PbGaIO$_6$ in P312 was studied in HSE06, where its calculated E$_g$^dir equals 3.706 eV and its m$_h$* (harmonic average over directions) equals 0.603 m0.
Hg$_3$PbS$_2$Se$_2$ in Pmm2 (Aem2-ordered) was studied in PBEsol, where its enthalpy of formation equals -0.20 eV/atom.
Ir$_2$Ru$_4$Mn$_3$Hf$_3$ in P4/mmm was studied in r2SCAN+rVV10, where its mean atomic volume equals 15.3 Å3/atom.
Within r²SCAN, V$_3$B$_4$ in Immm (under 4 GPa) is found to have a lattice parameter a of 2.958 Å, a lattice constant b of 3.013 Å, a lattice constant c of 13.11 Å, a calculated density of 5.574 g/cm³, an average nearest-neighbor distance ⟨d$_{NN}$⟩ of 1.944 Å and a distance from boron to the closest atom in its first coordination shell of 1.719 Å. Measurements on V3B4 (Immm) find a = 2.982, b = 3.06, c = 13.225 Å (295 K, diffraction, on the paper's own axes). Measurements on V3B4 (Immm) at ambient pressure find a density of 5.5 g/cm³ (given as specific gravity).
Within r²SCAN, Hg3Zn5S6Se2 in P3m1 (-0.8% biaxial strain in the (0001) plane) is found to have a lattice parameter a of 3.928 Å, a lattice constant c of 26.77 Å, a calculated density of 5.938 g/cm³, an average nearest-neighbor distance ⟨d$_{NN}$⟩ of 2.398 Å and a strain along the (0001) plane normal of 0.519 %.
SnAl$_2$Co$_2$ in P-3m1 was studied in r²SCAN, where its DOS near E$_F$ (about ±0.2 eV) equals 0.669 states/eV per atom.
Within r²SCAN, Hf2Ir2Co2InGa in P-4m2 (+2% biaxial strain in the (001) plane, other dimensions held) is found to have an average nearest-neighbor distance ⟨d$_{NN}$⟩ of 2.728 Å, a distance from iridium to the closest atom in its first coordination shell of 2.743 Å and a longest Ir–neighbour distance in the first coordination sphere of 3.302 Å.
Within N12, BiScO$_3$ in C2/m is found to have an electron band mass of 1.24 m0.
AgRbC$_2$ in P4$_2$/mmc was studied in SevenNet-0 (machine-learned potential), where its Voigt–Reuss–Hill shear modulus equals 12.58 GPa, its polycrystalline Young's modulus (Hill) equals 32.51 GPa, its elastic stiffness constant C$_{11}$ equals 146.5 GPa, its elastic stiffness constant C$_{12}$ equals 2.52 GPa, its elastic stiffness constant C$_{13}$ equals 4.99 GPa and its elastic stiffness constant C$_{33}$ equals 16.72 GPa.
Within PBEsol, Cu$_2$PbSiTe$_4$ in I222 (fixed BaCu$_2$SiTe$_4$ cell) is found to have a strong-absorption onset (α = 10 μm⁻¹) of 1.284 eV, a reflectance (589 nm) of 46.21 %, a RI at 589 nm of 4.011, an extinction coefficient k at 589 nm of 2.172, a RI at 193 nm of 1.237 and an extinction coefficient k at 193 nm of 1.968.
Within HSE06, Ag2Zn2AlGaSe6 in P1 (-3% uniaxial strain along [010]) is found to have an electron band mass of 0.14 m0.
Within r²SCAN, AgGaS$_2$ (AGS) in P3m1 is found to have a calculated E$_g$^dir of 1.518 eV. When AgGaS2 (chalcopyrite, I-42d) is measured, the band gap is 2.6 eV (direct, approximate).
CrRaS$_2$ in P4/nmm (AFM stacking of FM (100) layers) was studied in LDA (remark: doubtful: it includes the strain energy of another functional's geometry), where its energy relative to the FM-initialized state equals -3.39 meV per Cr atom.
Within r²SCAN, BiZn$_2$SbO$_6$ in R-3 is found to have an enthalpy of formation of -1.55 eV/atom.
Within r²SCAN, CdAg$_2$SiS$_2$Se$_2$ in C2 (-1.6% [010] uniaxial strain) is found to have an electron band mass of 0.17 m0.
Within r²SCAN, ScCsTe$_2$ in P6$_3$/mmc (fixed RbScTe$_2$ cell) is found to have a θ$_D$ from elastic constants of 205.0 K.
Al$_2$B$_4$N$_3$As$_3$ in Amm2 was studied in r2SCAN+D3(BJ), where its enthalpy of formation equals -0.20 eV/atom.
Co$_5$MoWNb in Amm2 was studied in PET-OMat-S (machine-learned potential), where its enthalpy of formation equals 0.00 eV/atom.
Within r²SCAN, Ga2AlB2Sb5 in R3m is found to have an enthalpy of formation of 0.15 eV/atom.
Within PBEsol, CdHgMgS$_3$ in P3m1 (remark: doubtful) is found to have a mean clamped-ion dielectric constant of 6.873 and a static refractive index n(0) averaged over directions of 2.622.
Fe$_3$Re$_{13}$ in Amm2 (fixed Mn$_{13}$Fe$_3$ cell) was studied in vdW-DF2, where its DOS near E$_F$ (about ±0.4 eV) equals 0.737 states/eV per atom.
ordered Si$_{0.5}$Ge$_{0.5}$O$_2$ in Cmmm was studied in LDA, where its m$_h$* (harmonic average over directions) equals 1.245 m0.
Within LDA, MgSr$_2$H$_6$ in P-3m1 is found to have a bulk modulus B of 51 GPa.
In3AsS3 in Cm (-2.25% biaxial strain in the (010) plane) was studied in vdW-DF-cx, where its calculated band-gap energy equals 0.39 eV.